First-principles data

PBEsol gives MgBeHg₄S₆ (#8) a volume of 22.6 Å³/atom.
PBEsol predicts that Mg₂LaAs₂ (#164) (+1.5% biaxial strain in the (0001) plane) has a volume of 24.0 Å³/atom.
r2SCAN gives Pd₅SnPb (#123) a volume of 17.9 Å³/atom.
PBEsol gives Sr₂CaIrS₆ (#14) a volume of 21.8 Å³/atom.
PBEsol predicts that beta-Co has a volume of 10.4 Å³/atom. As measured, it has a volume of 11.17 Å³/atom (diffraction).
r2SCAN gives Nb₃Si₂ (#127) (at 5 GPa) a volume of 15.5 Å³/atom.
PBEsol predicts that Na₂SrSnSe₄ (#121) has a volume of 28.3 Å³/atom.
r2SCAN gives AlGaO₃ (#15) (+0.8% biaxial strain in the (001) plane) a volume of 9.9 Å³/atom.
PET-OMat-S (machine-learned potential) predicts that PtAgSn₆ (#148) has a volume of 25.7 Å³/atom.
PET-OMat-S (machine-learned potential) predicts that YNiIn (#194) has a volume of 20.7 Å³/atom.
rev-vdW-DF2 predicts that CSe2 (P63/mmc) has a volume of 16.2 Å³/atom.
PBEsol predicts that CoCu₆ (#12) has a volume of 11.2 Å³/atom.
HSE06 predicts that MnCo₂Ga₃ (#123) (remark: doubtful) has a volume of 13.3 Å³/atom.
PET-OMat-S (machine-learned potential) gives PuRu (#221) (+1.6% uniaxial strain along [110]) a volume of 19.3 Å³/atom. When unstrained PuRu (Pm-3m) is measured, the volume is 19.03 Å³/atom (diffraction).
r2SCAN predicts that Hf₂Nb₂B₃ (#12) (+2% biaxial strain in the (001) plane) has a volume of 15.1 Å³/atom.
r2SCAN predicts that Co₃Al₂Se₆ (#146) (spins parallel) (remark: doubtful) has a volume of 23.6 Å³/atom.
r2SCAN+SOC gives ordered Hf₀.₅Zr₀.₅WC₂ (#10) a volume of 11.4 Å³/atom.
SCAN+rVV10 predicts that CdAsP (#5) has a volume of 21.0 Å³/atom.
SevenNet-l3i5 (machine-learned potential) gives Ca₂PbO₄ (#139) a volume of 15.6 Å³/atom. When Ca2PbO4 (Pbam) is measured, the volume is 13.73 Å³/atom (diffraction).
r2SCAN predicts that Pb₂ZrO₂Se₂ (#139) has a volume of 20.5 Å³/atom.
r2SCAN+rVV10 gives W₂TiMoS₈ (#25) a volume of 18.3 Å³/atom.
HSE06 predicts that stannite Cu₂HgGeS₄ (-1% biaxial strain in the (110) plane) has a volume of 19.9 Å³/atom. As measured, unstrained Cu2HgGeS4 (I-42m) has a volume of 19.84 Å³/atom (diffraction).
PBEsol predicts that Pt₈Cd (#139) has a volume of 15.3 Å³/atom.
PET-OMat-S (machine-learned potential) predicts that Co2Cu5Ni5 (C2/m) (-0.75% biaxial strain in the (001) plane) has a volume of 11.1 Å³/atom.